Al4 Co1 Ni3 (space group R3, No. 146)
functional: MACE-MPA-0 (machine-learned potential)
formation energy: -0.59 eV/atom

SrMn2O4 (space group C2/c)
functional: WC
remark: doubtful: it includes the strain energy of another functional's geometry
formation energy: -2.24 eV/atom

příbramite (copper antimony diselenide) (space group Pnma, No. 62), (010) plane strained biaxially by -3%
functional: PET-OMAD-S (machine-learned potential)
volume: 22.3 Å³/atom

Na3Li3NiO4 (space group P63mc)
functional: PBE+U
lattice constant a: 7.523 Å
lattice constant c: 5.345 Å

Hg1 Te2 Zn1 (space group P3m1, No. 156)
functional: WC
volume: 31.3 Å³/atom

wurtzite mercury telluride, (112̄0) plane strained biaxially by +2.4%
functional: Stillinger-Weber (force field)
lowest optical phonon at the zone centre (negative if imaginary): 37.38 cm⁻¹

famatinite-type Cu₃AsSe₄
functional: LDA
calculated band gap: 0.00 eV
experiment: band gap = 0.88 eV (298 K)

As, sheet
functional: r2SCAN
remark: doubtful: it relaxed to a cell whose proportions differ from the given one's by over 8%
electron affinity: 3.84 eV

Cl6 Cu1 Rb2 Zn1 (space group P3̄m1, No. 164)
functional: r2SCAN
magnetic moment: 0.10 μB/atom

C40 tantalum disilicide
functional: r2SCAN
remark: doubtful: it includes the strain energy of another functional's geometry
energy relative to the P6222 structure: -0.03 meV/atom

GST124, nanosheet
functional: HSE06@PBE
calculated band gap: 0.65 eV

C2 Mo1 V1 (space group P3̄m1, No. 164)
functional: PBEsol
lattice constant a: 2.869 Å
lattice constant c: 5.458 Å
density: 7.296 g/cm³
mean distance to the nearest neighbour: 2.128 Å

TiHfCN (space group P4/mmm), +1% biaxial strain in the (001) plane
functional: MS2
volume: 11.0 Å³/atom

Co1 H1 Se2 (space group Cmcm, No. 63), cell parameters taken from HFeSe₂
functional: LDA
density of states within about 0.2 eV of the Fermi level: 0.408 states/eV per atom

B1 In1 N2 (space group R3m, No. 160), under 10 GPa pressure
functional: HSE06@PBE
calculated band gap: 1.97 eV

iron monoantimonide (space group P6₃/mmc, No. 194), collinear AFM, moments changing sign from one (0001) plane to the next
functional: LAK
calculated band gap: 0.00 eV

Ge3Si (space group P-6m2)
functional: GFN1-xTB (tight binding)
volume: 23.7 Å³/atom

Co1 Ga2 (space group P4/mmm, No. 123), cell parameters taken from AgGa₂
functional: PET-OMat-S (machine-learned potential)
remark: without LO-TO splitting
highest zone-center phonon: 139 cm-1

Al2 Ir1 Rh1 (space group P4/mmm, No. 123), (001) plane strained biaxially by -1%
functional: r2SCAN
strain normal to the (001) plane: 1.041 %

Ag1 Br2 Cu1 (space group R3m, No. 160), +0.75% [0001] uniaxial strain
functional: GFN1-xTB (tight binding)
energy relative to the unstrained cell: 0.165 meV/atom
uniaxial stress, positive in tension: 0.262 GPa

Mg1 O6 Sn2 Zn1 (space group R3, No. 146), under 8 GPa pressure
functional: rigid-ion Morse (force field)
volume: 10.8 Å³/atom

Cd1 Cs1 F4 Li1 (space group P4/mmm, No. 123)
functional: PBE
formation energy: -2.33 eV/atom

Pb3 Y1 (space group Pm3̄m, No. 221)
functional: MACE-MPA-0 (machine-learned potential)
shear modulus (Hill average): 12.44 GPa
Young's modulus (Hill average): 34.36 GPa
elastic constant C11: 58.16 GPa
elastic constant C12: 43.27 GPa
elastic constant C44: 17.55 GPa
Poisson's ratio (Hill average): 0.381

wurtzite zinc telluride, (0001) plane strained biaxially by -1.5%
functional: r2SCAN
calculated band gap: 1.91 eV
experiment: ZnTe (P63mc): band gap = 2.3 eV (nanostructure, micro-photoluminescence of single nanowires at room temperature)

As3 In6 P2 Sb1 (space group P31m, No. 157), -3% strain along [0001], no Poisson relaxation
functional: PBEsol
energy relative to the unstrained cell: 8.714 meV/atom
uniaxial stress, positive in tension: -3.405 GPa

chalcopyrite copper aluminum ditelluride, -2.4% [110] uniaxial strain
functional: SevenNet-l3i5 (machine-learned potential)
energy relative to the unstrained cell: 3.079 meV/atom
uniaxial stress, positive in tension: -1.476 GPa

anatase (titanium dioxide), +2.4% [001] uniaxial strain
functional: rev-vdW-DF2
calculated band gap: 2.11 eV
experiment: unstrained TiO2 (anatase, I41/amd): band gap = 3.3 eV

Hf1 S1 Se3 Sn1 (space group P3m1, No. 156), under 3 GPa pressure
functional: B3LYP
calculated band gap: 1.13 eV

Al2 Cd1 Te4 (space group I4̄, No. 82), under 4 GPa pressure
functional: HSE06@PBE
calculated band gap: 1.97 eV

Ga4 Ge1 Te7 (space group P3̄m1, No. 164), -3% [11̄00] uniaxial strain
functional: rev-vdW-DF2
calculated band gap: 0.00 eV

Ge2 O8 Si1 Sn1 (space group Imm2, No. 44)
functional: r2SCAN
hole mass (harmonic mean over directions): 1.337 m_e

ZnIn2S4, sheet, +1.5% uniaxial strain along a shortest lattice vector
functional: LDA
mean distance to the nearest neighbour: 2.392 Å
height between the outermost atoms: 9.251 Å
shortest distance from In to its first shell of neighbours: 2.385 Å
longest distance from In to its first shell of neighbours: 2.721 Å
transverse strain in the plane: -0.791 %